formula; symmetry; case; functional; volume per atom [Å³ per atom]; experiment
LiCdBr₃; C2/m, no. 12; -; PET-MAD-S 1.6+D3(BJ) (machine-learned potential); 28.8; -
C₉H₁₁ClN₂O; P1̄, no. 2; external pressure of 2 GPa; rVV10; 8.9; C9H11ClN2O (P-1) at ambient pressure: volume 10.41 Å³/atom (293 K, diffraction)